First-principles data

compound & space group & system & theory & remark & result & expt. \\
\hline
Zr$_2$Ti$_2$CoIrSi$_4$ & #21 & - & MACE-MPA-0 (machine-learned potential) & - & atomic volume 15 Å3/atom & - \\
Y$_2$ScInN$_4$ & #123 & - & HSE06 & - & calculated minimum vertical band gap 0.853 eV & - \\
AsF$_4$ & #1 & at 3 gigapascals & DD-r2SCANH+SOC & - & calculated bandgap 8.4 eV & - \\
NaBaSF & #129 & uniaxial strain ∥ [001]: +3.6%, transverse dimensions constant & r2SCAN & - & E$_{strain}$ 5.442 meV per atom; stress along the uniaxial loading direction (positive for tension) 2.132 GPa & - \\
Ca$_2$OS & #166 & - & optB88-vdW & - & calculated bandgap 2.2 eV & - \\
B19 MoRh & #51 & - & PET-MAD-S 1.6 (machine-learned potential) & - & lowest zone-center optical phonon frequency (negative if imaginary) 120.9 cm⁻¹ & - \\
Tl$_3$SO$_4$F & #215 & keeping the Cs$_3$SO$_4$F lattice & HSE06 & - & calculated minimum vertical band gap 3.949 eV & - \\
N1 Nd3 Pb1 & Pm-3m & - & HISS & doubtful: the cells may be in different spin or electronic states, so their differences needn't come from the stated change & atomic volume 27 Å3/atom & - \\
PdPtH6 & R-3 & +1.6% biaxial strain in the (10-10) plane, other dimensions held & PBEsol & without LO-TO splitting & top zone-centre optical mode 1997 cm⁻¹ & - \\
K$_2$Mg$_2$PAs & #99 & - & PBEsol & without LO-TO splitting & top zone-centre optical mode 321 cm⁻¹ & - \\
MgHfZrIn$_3$ & #139 & - & r2SCAN & - & ΔE$_f$ -0.3 eV atom⁻¹ & - \\
Rb$_2$Ag$_2$TiSe$_4$ & #21 & keeping the K$_2$Ag$_2$TiSe$_4$ lattice & r2SCAN & - & static dielectric constant 9 & - \\
VMoN2 & Pnnm & on the lattice of NbMoN2 & OFR2 & - & average DOS within approximately ±0.2 eV of the Fermi level 0.564 states/eV per atom & - \\
KVCl$_6$ & #148 & - & PET-OMAD-S (machine-learned potential) & - & VRH shear modulus G 5.33 GPa; Hill Young's modulus E$_H$ 13.93 GPa; second-order elastic constant C$_{11}$ 16.05 GPa; second-order elastic constant C$_{12}$ 7.15 GPa; second-order elastic constant C$_{13}$ 9.47 GPa; second-order elastic constant C$_{33}$ 29.57 GPa & - \\
La$_2$Fe$_2$Si$_2$C & #12 & - & r2SCAN+rVV10 & - & average DOS within approximately ±0.4 eV of the Fermi level 0.483 states/eV per atom & - \\
NaLiCdO$_2$ & #156 & biaxially strained by +3% in the (11$\bar{2}$0) plane & HSE06 & - & calculated minimum vertical band gap 2.291 eV & - \\
delafossite CuFeO2 & R-3m & - & HSE06 & - & calculated bandgap 1.6 eV & band gap = 1.15 eV (optical) \\
CdCuSb$_2$ & #38 & - & PET-OMat-S (machine-learned potential) & without LO-TO splitting & top zone-centre optical mode 166 cm⁻¹ & - \\
SrAg2In & F-43m & - & PET-OMAD-S (machine-learned potential) & - & second-order elastic constant C$_{11}$ 45.05 GPa; second-order elastic constant C$_{12}$ 50.61 GPa; second-order elastic constant C$_{44}$ -10.08 GPa & - \\
CsCl-type RhAl & - & - & AM05 & - & calculated bandgap 0.0 eV & - \\
K$_2$CaBr$_4$ & #12 & - & PBEsol & - & static dielectric constant 7 & - \\
AgInTe$_2$ & #122 & - & r2SCAN+D3(BJ) & - & atomic volume 33 Å3/atom & volume = 33.02 Å³/atom (diffraction) \\
Cu2POF5 & Imm2 & - & SevenNet-0 (machine-learned potential) & - & lowest zone-center optical phonon frequency (negative if imaginary) -94.40 cm⁻¹ & - \\
ZrRh$_2$Pd & #123 & - & HSE06 & - & atomic volume 15 Å3/atom & - \\
LiC & #71 & - & r2SCAN & - & calculated bandgap 3.7 eV & - \\
Rb$_3$Cl$_2$Br & #164 & - & SevenNet-0+D3(BJ) (machine-learned potential) & - & atomic volume 38 Å3/atom & - \\
Ca$_2$AuBi & #225 & - & SOGGA & without LO-TO splitting & top zone-centre optical mode 178 cm⁻¹ & - \\
Ba$_2$In$_2$O$_5$ & #12 & - & PBEsol & - & calculated minimum vertical band gap 1.761 eV & Ba2In2O5 (Ima2): optical gap = 2.94 eV (at an unstated temperature, by diffuse reflectance spectroscopy, on a polycrystal) \\
Hg$_2$Zn$_3$S$_3$Se$_2$ & #160 & - & r2SCAN & - & ΔE$_f$ -0.6 eV atom⁻¹ & - \\
PbGe2Si5 & I-42m & - & AM05 & - & ΔE$_f$ 0.2 eV atom⁻¹ & - \\
Li$_2$RaSnSe$_4$ & #121 & - & PET-MAD-S 1.6 (machine-learned potential) & - & VRH shear modulus G 14.34 GPa; Hill Young's modulus E$_H$ 38.08 GPa; second-order elastic constant C$_{11}$ 57.10 GPa; second-order elastic constant C$_{12}$ 27.00 GPa; second-order elastic constant C$_{13}$ 28.91 GPa; second-order elastic constant C$_{33}$ 48.61 GPa & - \\
Ge₄SSeTe₂ & Pm & - & rVV10 & - & lowest zone-center optical phonon frequency (negative if imaginary) 20.62 cm⁻¹ & - \\